NbPtS2Se2 (Imm2)
functional: DFT (PBE)
density of states within about 0.4 eV of the Fermi level: 0.454 states/eV per atom

Br4 In1 Na1 (No. 156)
functional: SevenNet-l3i5+D3(BJ) (machine-learned potential)
remark: without LO-TO splitting
highest zone-center phonon frequency: 184 cm-1

CaCu5-type LaNi5 (No. 191)
functional: revTPSS
net magnetic moment: 0.3 μB/atom

YScInN3 (I4mm)
functional: MACE-MPA-0 (machine-learned potential)
remark: without LO-TO splitting
highest zone-center phonon frequency: 563 cm-1

ZrO2 (P42/nmc)
functional: PET-MAD-S 1.6+D3(BJ) (machine-learned potential)
volume: 11 Å³/atom
experiment: volume 11.13 Å³/atom (diffraction)

Fe (No. 229), treated as non-magnetic
functional: RPBE
density of states within about 0.4 eV of the Fermi level: 2.767 states/eV per atom

ordered Zn3Mo0.5W0.5N4 (No. 6), biaxial ε∥ = +1%, (010) plane
functional: DFT (PBEsol)
hole mass (harmonic mean over directions): 1.420 m_e
energy relative to the unstrained cell: 1.815 meV/atom
mean in-plane stress, positive in tension: 2.532 GPa

ordered Ge0.5Sn0.5S0.5Se1.5, two-dimensional crystal
functional: DFT (PBE)
remark: doubtful
ionization energy: 5.9 eV